Computed values

calcite-type GaBO3 (R-3c) by PET-OMat-S (machine-learned potential) => bulk modulus B_0 177 GPa
2H-silver indium oxide by WC => mean atomic volume 14.9 Å³ per atom; vs expt.: AgInO2 (R-3m): volume = 14.63 Å³/atom (diffraction)
α-Zr (P63/mmc), at 2 GPa by optB86b-vdW (remark: without LO-TO splitting) => maximum zone-center phonon frequency (no LO-TO splitting) 170 1/cm
tetragonal B3N2P (I-4m2) by PBEsol on HSE06 bands + SOC => mean mobility of holes parallel to the strained plane at 300 K 98.69 cm2/V·s
bcc lithium, at 1 GPa by DFT (PBEsol) => electron-phonon resistivity at 300 K 11.9 uOhm cm; vs expt.: Li (Im-3m) at ambient pressure: resistivity = 9.26 μΩ cm (given as conductivity)
TiMo2CN2 (P-6m2) by SevenNet-0 (machine-learned potential) => isotropic shear modulus μ (Hill approximation) 98.87 GPa, aggregate Young's modulus Y (VRH) 268.0 GPa, c11 403.7 GPa, c12 211.3 GPa, c13 243.9 GPa, c33 665.1 GPa
hcp osmium by r2SCAN+rVV10 => bulk modulus B_0 445 GPa; vs expt.: bulk modulus = 373 GPa (polycrystal, 298 K)
zinc-blende InP (F-43m), at 1.5 GPa by DFT (LDA) => effective mass of electrons 0.05 m0; vs expt.: InP (zincblende, F-43m) at ambient pressure: electron mass = 0.08 m_e (298 K)
rhombohedral AsB2Sb (R3m), uniaxial strain ε = -0.75% along [0001] by mBJ => hole effective mass (harmonic mean over directions) 0.244 m0
Mo (Im-3m) by DFT (PBEsol) => mean atomic volume 15.3 Å³ per atom; vs expt.: volume = 15.58 Å³/atom (diffraction)
cubic Sc3PbSe4 (scandium lead selenide) (Pm-3m) by vdW-DF-cx (remark: doubtful: it includes the strain energy of another functional's geometry) => ΔH_f -1.27 eV per atom
Ti3CdC (Pm-3m) by DFT (r2SCAN) => DOS near E_F (about ±0.2 eV) 0.679 states/eV per atom